Simulation summary

* Fe₄PtNi, (110)-oriented slab, film thickness ~8 Å, plane indexed on the ordered lattice, Ru replacing the outermost Fe atoms: DFT-PBEsol work function 5.37 eV
* MgZn₃SeTe₃ (space group Cm), (010) surface plane, 4.3 Å thick film: DFT (LDA) calculated smallest direct gap 2.812 eV
* X1-lutetium orthosilicate, gallium incorporated on the silicon sublattice, 1 out of 4: DFT (r2SCAN) calculated largest energy gap near the Fermi level 4.334 eV, calculated energy gap between occupied and unoccupied states 0.371 eV [measured: undoped Lu2SiO5 (C2/c): optical gap = 6.6 eV (8 K)]
* SrBiO₂Cl (space group P2₁/m), (010) surface plane, 8.4 Å thick film: HSEsol calculated band gap 4.35 eV [measured: bulk SrBiO2Cl (Cmcm): band gap = 3.5 eV (powder)]
* HfZr6N7 (space group C2/m), neutral N vacancy (site 4 of 4), 28-atom cell, from the pure elements: r2SCAN+D3(BJ)-ATM+SOC (remark: doubtful: it includes the strain energy of another functional's geometry) defect formation energy 3.64 eV
* TlHBr₂, (100)-oriented slab, film thickness ~7 Å, plane indexed on the ordered lattice, I replacing the outermost Br atoms: DFT-PBEsol E_vac − E_CBM 3.29 eV
* BaMgPt₂Al (space group I4̄m2): DFT (LDA) average DOS within approximately ±0.2 eV of the Fermi level 0.444 states/eV per atom
* Nb₂CSSe (space group P3m1): rVV10 volume per atom 17.1 Å3/atom